First-principles data

compound; symmetry; theory; result; lab value
Ba3Pd4Zn2In2; P-3m1; DFT (r2SCAN); formation energy -0.53 eV per atom; -
brannerite-type CuV2O6; C2/m; r2SCAN+U; largest spin moment within a sphere 0.72 μB; CuV2O6 (triclinic, P-1): ordered moment = 0.7 μB (for Cu, 0 K, powder neutron diffraction with NMR extrapolation)